Mo3WS8 (Pmm2) (biaxial ε∥ = +1%, (010) plane) was studied in GFN1-xTB (tight binding) (remark: doubtful: it relaxed to a cell whose proportions differ from the given one's by over 8%), where its reciprocal of the direction-averaged inverse hole effective mass equals 0.898 mₑ, its total energy per atom referenced to zero strain equals 2.161 meV/atom and its mean in-plane stress (negative in compression) equals 1.934 GPa.

In2ScB3N6 (P31m) was studied in GGA-PBEsol (remark: doubtful), where its reciprocal of the direction-averaged inverse hole effective mass equals 1.698 mₑ.

As measured, WSe2 (1H monolayer, P63/mmc) has a hole mass of 0.4 m_e (monolayer, doped, scanning SET compressibility). As measured, WSe2 (P63/mmc) has a Young's modulus of 258.6 GPa (monolayer). WSe2 (P63/mmc) (on the lattice of WS2) was studied in rVV10, where its reciprocal of the direction-averaged inverse hole effective mass equals 0.828 mₑ, its Hill shear modulus equals 68.45 GPa, its E_Hill equals 171.2 GPa, its elastic constant C11 equals 265.2 GPa and its elastic constant C12 equals 65.30 GPa.

ZrHfO4 (Pc) (-1.5% biaxial strain in (001), no Poisson relaxation) was studied in r²SCAN, where its reciprocal of the direction-averaged inverse hole effective mass equals 2.002 mₑ, its total energy per atom referenced to zero strain equals 9.559 meV/atom and its mean in-plane stress (negative in compression) equals -8.997 GPa.

ZrSi3O8 (Fmm2) (+3% biaxial strain in (100), no Poisson relaxation) was studied in GLLB-SC (remark: doubtful), where its reciprocal of the direction-averaged inverse hole effective mass equals 2.260 mₑ.

Within rev-vdW-DF2, AlBN2 (Cm) (remark: doubtful) is found to have a reciprocal of the direction-averaged inverse hole effective mass of 1.121 mₑ.

Within GGA-PBE, SnGe4STe4 (R3m) (biaxial ε∥ = -1.5%, (11-20) plane) (remark: doubtful) is found to have a reciprocal of the direction-averaged inverse hole effective mass of 0.086 mₑ.

Hg2SO4 (P2/c) was studied in vdW-DF2, where its reciprocal of the direction-averaged inverse hole effective mass equals 0.470 mₑ.